When the (010) Cd2P3I surface in No. 15 (slab thickness = 9.3 Å) is calculated with HSE06, the computed E_g is 0.8 eV. When bulk Cd2P3I (C2/c) is measured, the band gap is 1.74 eV (powder).

We ran r2SCAN+rVV10 on InNiO3 in No. 161 and found that its computed E_g is 0.0 eV.

When BeZnSe2 in No. 26 is calculated with DD-r2SCANH, the computed E_g is 4.0 eV.

We ran PBEsol on the (100) surface of In3GaP4 in I-42m (14.4 Å film) and found that its computed E_g is 1.2 eV. In experiments on In0.75Ga0.25P (P63mc), the band gap is 1.6 eV (nanostructure, 10 K, photoluminescence assigned to band-to-band emission).